Simulation summary

With hybrid DFT (HSE06), we obtain for WZr₃C₄ (No. 38) a calculated VBM–CBM gap of 0.00 eV.
Calculations on Na2HgSe2 (I4/mmm) (+1.6% biaxial strain in the (001) plane, other dimensions held) with evGW0@PBEsol yield a calculated VBM–CBM gap of 2.77 eV.
Calculations on Fr2ZnH4 (I4/mmm) with DD-r2SCANH yield a calculated VBM–CBM gap of 2.95 eV.
With hybrid DFT (HSE06), we obtain for magnesium orthostannate (No. 55) a calculated VBM–CBM gap of 4.70 eV.
With hybrid DFT (HSE06), we obtain for In3PAs2 (P63mc) a calculated VBM–CBM gap of 0.69 eV. Measurements on In3PAs2 (alloy, F-43m) find a band gap of 0.7 eV (0 K, transmission edge and photoluminescence).
With DFT (PBEsol), we obtain for alpha-tungsten carbide a calculated VBM–CBM gap of 0.00 eV. Experimentally, it has a band gap of 0 eV (a metal, no gap).
Calculations on ScAlN₂ (No. 166) with DFT (LDA) yield a calculated VBM–CBM gap of 0.62 eV.
With hybrid DFT (HSE06), we obtain for molybdenum trifluoride (No. 167) (remark: not the ground state) a calculated VBM–CBM gap of 3.29 eV.
With hybrid DFT (HSE06), we obtain for TaAu₃Al₂ (No. 123) a calculated VBM–CBM gap of 0.00 eV.
Calculations on Ru₇Pd (No. 229) with DFT (r2SCAN) yield a calculated VBM–CBM gap of 0.00 eV.
Calculations on SrMg₂TeO₆ (No. 148) (pressure: 5 GPa) with mTASK yield a calculated VBM–CBM gap of 5.43 eV.
With PBE0, we obtain for Zn₂STe (No. 156) a calculated VBM–CBM gap of 1.91 eV. Experimentally, ZnS0.5Te0.5 (alloy) has a band gap of 2.36 eV.
Calculations on BaHfV₂O₈ (No. 164) ((101̄0)-plane biaxial strain: -1%) with DFT (r2SCAN) yield a calculated VBM–CBM gap of 3.54 eV.
Calculations on In3Al2P3As2 (Imm2) with DFT (PBEsol) yield a calculated VBM–CBM gap of 0.78 eV.
Calculations on K₂GeH₆ (No. 164) (with the lattice vectors of K₂SiH₆) with DD-RSH-CAM yield a calculated VBM–CBM gap of 2.96 eV.
Calculations on Rb₂KTeH (No. 123) with DFT (LDA) yield a calculated VBM–CBM gap of 2.22 eV.
Calculations on CsScS₂ (No. 194) with DFT (PBEsol) yield a calculated VBM–CBM gap of 1.53 eV.
With DFT (r2SCAN), we obtain for CsKLi₂Te₂ (No. 99) a calculated VBM–CBM gap of 2.68 eV.
Calculations on TiSi₂C₃ (No. 25) with LAK yield a calculated VBM–CBM gap of 1.73 eV.
With SOGGA11-X, we obtain for AgAuCl4 (C2/c) (-1% biaxial strain in the (001) plane) a calculated VBM–CBM gap of 3.78 eV.
Calculations on PbTi₂O₅ (No. 59) (pressure: 3 GPa) with hybrid DFT (HSE06) yield a calculated VBM–CBM gap of 3.25 eV.
With DFT (LDA), we obtain for Mg₃Hg₄S₅Se₂ (No. 160) (remark: doubtful: the gap is so narrow that the bands may be crossed or inverted) a calculated VBM–CBM gap of 0.10 eV.
With HSEsol, we obtain for C54-titanium disilicide a calculated VBM–CBM gap of 0.00 eV. In experiments on it, the band gap is 0 eV (face-centred orthorhombic, a metal, no gap).
With DFT (LDA), we obtain for MgCaZn₃O₅ (No. 44) a calculated VBM–CBM gap of 1.45 eV.
Calculations on IrAsSe (No. 198) with GW (G0W0@HSE06) yield a calculated VBM–CBM gap of 2.00 eV.
With hybrid DFT (HSE06), we obtain for Pb₂CdSnS₄ (No. 166) a calculated VBM–CBM gap of 0.81 eV.
Calculations on NaLiAg₂HfS₄ (No. 111) with GW (G0W0@r2SCAN) yield a calculated VBM–CBM gap of 3.02 eV.
With hybrid DFT (HSE06), we obtain for MgCeSn (I4/mmm) (+1% biaxial strain in the (100) plane) a calculated VBM–CBM gap of 0.00 eV.
Calculations on LaAuZn2Sn (I4mm) (on the lattice of SrAuZn2Sn) with vdW-DF-C09 yield a calculated VBM–CBM gap of 0.00 eV.
Calculations on La₃YIn₂Se₃S₃ (No. 8) with DFT (r2SCAN) yield a calculated VBM–CBM gap of 0.00 eV.
Calculations on GaAl₇N₈ (No. 65) with DFT (LDA) yield a calculated VBM–CBM gap of 3.30 eV.
With DFT (PBEsol), we obtain for MnWF₆ (No. 148) a calculated VBM–CBM gap of 0.00 eV.